{"compound": "orthorhombic Au₃Sr₂", "space_group": "Immm, no. 71", "method": "DFT-r2SCAN", "total DOS at the Fermi energy calculated with SOC [per eV per atom]": 0.43}
{"compound": "Ruddlesden-Popper dicalcium manganate", "space_group": "I4₁/acd, no. 142", "experiment": "ordered moment 2.6 μB (for Mn, 1.5 K, neutron powder diffraction)", "method": "r2SCAN+U", "largest on-site spin moment (sphere-integrated) [μB]": 2.50, "average spin splitting within 1 eV below the valence band maximum [eV]": 0.017, "splitting between spin-up and spin-down bands averaged over the bottom 1 eV of empty states [eV]": 0.017, "energy change from the most favourable altermagnetic order to the most favourable competing order [meV per magnetic atom]": 0.0}
{"compound": "MnFeRh6", "space_group": "P4/mmm", "method": "DFT-r2SCAN", "average Bader charge of Mn [e]": 0.92, "average Bader charge of Fe [e]": 0.79, "average Bader charge of Rh [e]": -0.28}
{"compound": "monoclinic Sm₂PmRb₃S₆", "space_group": "C2/m, no. 12", "method": "DFT-HSE06", "remark": "4f levels left out", "theoretical smallest direct gap [eV]": 3.47}